Benchmark for AgPbSbS3 (P21/c)

Density: calculated: r²SCAN+rVV10 6.17 g/cm³; r²SCAN 5.96 g/cm³ | experiment: 6.3 g/cm³ (freieslebenite); 6.22 g/cm³ (freieslebenite, calculated from X-ray cell)
Band gap: calculated: HSE 1.89 eV; r²SCAN 1.46 eV; r²SCAN+rVV10 1.34 eV; HSE06 with spin-orbit coupling 1.54 eV | experiment: 1.5 eV (freieslebenite)
Volume: calculated: r²SCAN 24.73 Å³/atom; r²SCAN+rVV10 23.91 Å³/atom | experiment: 23.86 Å³/atom (diffraction)